| Compound | Symmetry | System | Theory | Result | lab value |
|---|---|---|---|---|---|
| SnRhLa3 | Pnma | - | r2SCAN | theoretical density 6.90 g/cm^3; E_compound − E_competing phases 4 meV atom⁻¹; cohesive energy Ec 4.91 eV per atom; electronic DOS g(EF) 0.74 per eV per atom | - |
| Au8GeS6 | Pna21 | - | r2SCAN | mean atomic volume 23.1 Å³ per atom | - |
| NaAuGe | Imm2 | - | r2SCAN | r2SCAN plasma frequency 4.69 eV; r2SCAN resistivity of a square wire of width 8 nm at 300 K 26.8 μΩ-cm; phonon contribution to the resistivity at 77 K (Ziman formula, r2SCAN meta-GGA) 3.73 μΩ-cm; τ_Drude (300 K, r2SCAN) 11.8 fs; phonon-limited (1/ρ)(dρ/dT) at T = 300 K from r2SCAN 0.349 % per K; resistivity anisotropy ρ_max/ρ_min (r2SCAN) 3.38 | - |
| BeHg2Te3 | Cmc21 | - | HSE06 with spin-orbit coupling | conduction-band density of states mass md* on the n-type side 0.15 mₑ; theoretical Eg^dir − Eg 0.00 eV | - |
| V3Ba2O9 | P21 | - | r²SCAN+U | formation energy from the elements -2.85 eV per atom | - |
| Sn4NaS8 | C2/m | - | r²SCAN+rVV10 | formation energy from the elements -0.61 eV per atom | - |
| Sn2Al2Ba3 | Immm | - | r²SCAN+rVV10 | shear modulus 22 GPa; elastic modulus 55 GPa | - |
| NbHf5C6 | C2/m | - | r2SCAN | net magnetic moment μ 0.00 Bohr magnetons per atom | - |
| Sn5Ni6Er3 | Immm | - | r2SCAN | shear modulus 48 GPa; elastic modulus 125 GPa | - |
| Bi8Zn3La4 | I-42m | - | r2SCAN | theoretical density 9.04 g/cm^3; E_compound − E_competing phases 23 meV atom⁻¹; cohesive energy Ec 3.26 eV per atom; electronic DOS g(EF) 0.26 per eV per atom | - |
| Cd8Te7S | P-42m | - | an independent-particle absorption spectrum (r²SCAN, shifted to HSE06's gap) | theoretical optical absorption edge minus bandgap 0.03 eV | - |
| Al2Zn3Te6 | C2 | - | r2SCAN | theoretical density 5.09 g/cm^3; E_compound − E_competing phases 10 meV atom⁻¹; cohesive energy Ec 2.85 eV per atom | - |
| Fe7Ge5O18 | P1 | - | r²SCAN+U+rVV10 | formation energy from the elements -1.75 eV per atom | - |
| GdVO4 (gadolinium orthovanadate) | I41/amd | gap: HSE06, wavelength: 220, period: 100, width: 30, height: 150 | r²SCAN+U with the gap of HSE06, with independent particles | film refractive index at 220 nm 2.72; k (film, λ = 220 nm) 0.89 | - |
| Ga6Se7 | P21/m | - | HSE06 | theoretical minimum direct band gap 1.53 eV | - |
| MnCa5O6 | C2/m | - | r2SCAN | theoretical density 3.67 g/cm^3; E_compound − E_competing phases 25 meV atom⁻¹; cohesive energy Ec 5.53 eV per atom | - |
| Bi2Ba4O | I4mm | (101) slab | r2SCAN | γ_surf 0.52 J m⁻² | - |
| In3GaN4 | Cm | - | G0W0 from r²SCAN, with spin-orbit coupling where it matters, averaged at 300 K, over all directions | G₀W₀ mean hole effective mass mh* 1.05 mₑ | - |
| LaCu2O4 | C2/c | - | r²SCAN+U | shear modulus 52 GPa; elastic modulus 141 GPa | - |
| Lu5Ge3 | P63/mcm | - | r2SCAN | mean atomic volume 22.8 Å³ per atom | - |
| Be2Sr3O5 | P21/c | - | DD-r²SCANH with spin-orbit coupling | theoretical electronic band gap 7.09 eV | - |
| Bi2OSe2 | P4/nmm | - | rev-vdW-DF2 | net magnetic moment μ 0.00 Bohr magnetons per atom | - |
| Ga3ZnON3 | Pmn21 | - | r2SCAN | formation energy from the elements -0.90 eV per atom | - |
| Li3Mg4Zn2 | P-3m1 | - | r2SCAN | mean atomic volume 18.0 Å³ per atom | - |
| orthorhombic magnesium silicon nitride | - | - | HSE06 | theoretical minimum direct band gap 6.01 eV | MgSiN2 (Pna21): smallest direct gap = 6.35 eV (film, optical transmittance) |
| Mg2Ge2SbP3 | C2 | - | G0W0 with spin-orbit coupling | theoretical electronic band gap 1.76 eV | - |
| Cd2Si2AsP3 | C2 | - | r2SCAN | κ_lat along the a axis at 300 K from the phonon Boltzmann equation in r2SCAN 9.93 W m-1 K-1; phonon thermal conductivity along b at 300 K from r²SCAN Boltzmann transport calculations 10.00 W m-1 K-1; lattice thermal conductivity κL in the c direction at 300 K from the phonon BTE with the r2SCAN functional 10.54 W m-1 K-1; phonon MFP at 50% of cumulative κL at 300 K from the Boltzmann transport equation with r2SCAN 368.2 nm; r2SCAN-BTE orientationally averaged lattice thermal conductivity at 300 K in the isotopically pure limit 10.29 W m-1 K-1; fractional four-phonon contribution to the inverse lifetime of heat-carrying phonons at 300 K from Boltzmann transport theory at the r2SCAN level 9.0 % | - |
| DyTaO4 (dysprosium orthotantalate) | P2/c | - | r²SCAN0, of the electrons alone, at long wavelengths | optical anisotropy Δn 0.082; real part of the refractive index 1.988 | - |
| TiHf3C4 | Pm-3m | - | r2SCAN | vF (rms) 6.67 10⁵ m/s; ωp (E ∥ a) 3.37 eV; intraband plasma frequency for b-axis polarisation 3.37 eV; c-axis plasma energy ħω_p 3.37 eV | - |
| chalcopyrite CuBSe2 | - | - | DD-RSH-CAM with spin-orbit coupling | theoretical electronic band gap 2.56 eV | - |
| HgCs2AsI6 | Fm-3m | (210) slab | r²SCAN+rVV10 | γ_surf 0.25 J m⁻² | - |
| ThTi2O6 (thorium titanate) | C2/c | - | HSE06 | mean atomic volume 12.1 Å³ per atom | volume = 12.07 Å³/atom (diffraction) |